{"formula": "B2 caesium iodide", "case": "at 0.5 GPa", "measured": "CsI (Pm-3m) at ambient pressure: band gap = 6.2 eV", "xc": "DFT-HSE06", "calculated band gap Eg [eV]": 4.90}
{"formula": "chalcopyrite CGSe", "sg": "I-42d", "case": "under uniaxial strain of -1.6% in the [100] direction", "measured": "unstrained CuGaSe2 (I-42d): band gap = 1.6 eV", "xc": "DFT-HSE06", "calculated band gap Eg [eV]": 1.38}
{"formula": "Sn2GeSi", "sg": "C2", "case": "under uniaxial strain of +1.2% in the [100] direction", "xc": "DFT-PBEsol", "calculated band gap Eg [eV]": 0.00}
{"formula": "InGa2As3", "sg": "I-4m2", "xc": "GW (G0W0@HSE06)", "calculated band gap Eg [eV]": 1.14}
{"formula": "AgNi2Cr", "sg": "P4/mmm", "xc": "r2SCAN+SOC", "calculated band gap Eg [eV]": 0.00}
{"formula": "Cr2S3Se", "sg": "P3m1", "case": "at 8 GPa", "xc": "LDA+U", "calculated band gap Eg [eV]": 0.00}
{"formula": "V3Ta2", "sg": "Fmmm", "xc": "PBEsol+DMFT", "calculated band gap Eg [eV]": 0.00}
{"formula": "BiSbO3", "sg": "Pna21", "case": "-1.5% uniaxial strain along [100]", "xc": "DFT (LDA)", "calculated band gap Eg [eV]": 2.35}